At the DFT-r2SCAN level, YSc4S5 in Immm shows a plasma frequency of 6.13 eV, a root-mean-square Fermi velocity of 7.20 ×10⁵ m/s, a product of electrical resistivity ρ and carrier mean free path λ of 9.85 ×10⁻¹⁶ Ω m², a minimum plasma energy ħω_p of 5.87 eV, a plasma frequency along the direction where it is highest of 6.42 eV and a product of resistivity and electron mean free path along the most favourable axis of 9.04 ×10⁻¹⁶ Ω m².
According to r2SCAN shifted to the HSE06 gap with spin–orbit coupling, Bi2 O5 Ti1 in C2/c has an index of refraction along b at a wavelength of 589 nm of 2.34, a refractive index at 589 nm normal to the ab plane of 2.35 and a n_a(589 nm) of 2.38.
According to r2SCAN+rVV10, C2H2Cl2N2PbS2 in P212121 has a formation energy per atom of -0.3 eV atom⁻¹.
According to r2SCAN+rVV10, CH4N5Cl in Cc has a shortest H–N distance of 1.02 Å, a minimum N–N interatomic distance of 1.12 Å, a shortest C–N distance of 1.31 Å and a shortest H–Cl distance of 2.14 Å.
According to DFT-r2SCAN, Ba1 Rh1 Sn1 in C2/m has a formation energy per atom of -0.7 eV atom⁻¹.
According to DFT-r2SCAN, TaNbMoMn in F-43m has a 5d-projected local density of states at the Fermi level per eV per tantalum atom of 0.19, a 4d-projected local density of states at the Fermi level per eV per niobium atom of 0.20, a 4d-projected local density of states at the Fermi level per eV per molybdenum atom of 0.26 and a 3d-projected local density of states at the Fermi level per eV per manganese atom of 0.45.
At the DFT-r2SCAN level, Nb1 Ti5 Zn4 in P4/mmm shows an elastic tensor component C11 of 129 GPa, an elastic tensor component C12 of 112 GPa, an elastic tensor component C13 of 99.2 GPa, an elastic tensor component C33 of 161 GPa, an elastic tensor component C44 of 76.9 GPa and an elastic tensor component C66 of 97.3 GPa.
According to r2SCAN+rVV10 shifted to the HSE06 gap, Br6 In1 Sn2 Tl1 in R3 has a RI at 589 nm (polarization ⊥ c) of 2.43 and a n_c(589 nm) of 2.40.
According to r2SCAN+rVV10, Sr3Ge2As4 in P21/c has a volume per atom of 27 Å3/atom. In the lab, it shows a volume of 27.21 Å³/atom (diffraction).
At the r2SCAN+rVV10 level, At1 Cl1 Ga1 in C2/m shows an EFG tensor eigenvalue V_zz for Cl of 17.2 ×10²¹ V/m², an asymmetry parameter η of the Cl EFG tensor of 0.01, an absolute value of eQV_zz/h at the chlorine nucleus of 34.0 MHz and a highest-frequency Cl NQR line of 17.0 MHz.
According to r2SCAN+rVV10, Ge1 Te1 Ti1 in P4/nmm has a minimum Ge–Ge interatomic distance of 2.57 Å, a shortest Ti–Ge distance of 2.73 Å and a shortest Ti–Te distance of 2.85 Å.
According to DFT-r2SCAN, Ga1 Ni2 Zn1 in P4/mmm has an ε_2^inter(3 eV) of 5.8 and an ε_2^inter(5 eV) of 8.7.
At the DFT-r2SCAN level, Ge1 Y1 Zn2 in P4/mmm shows a reflectivity at 450 nm of 68 %, a reflectivity at 550 nm of 68 %, a reflectivity at 633 nm of 69 % and a reflectivity at 650 nm of 69 %.
At the DFT-r2SCAN level, La2 Zn1 in Cmcm shows a ρλ product along the least favorable axis of 24.6 ×10⁻¹⁶ Ω m².
According to GW (G₀W₀@r2SCAN), Ca4 Ni1 O6 in R-3c has a theoretical minimum direct band gap of 3.21 eV, a Z(VBM) of 0.70 and a QP renormalization factor Z_CBM of 0.70.
According to DFT-r2SCAN, Au2 Rh1 Ta1 in Pmma has an avg. Bader charge (Ta) of 1.56 e, an avg. Bader charge (Rh) of -0.90 e and an avg. Bader charge (Au) of -0.33 e.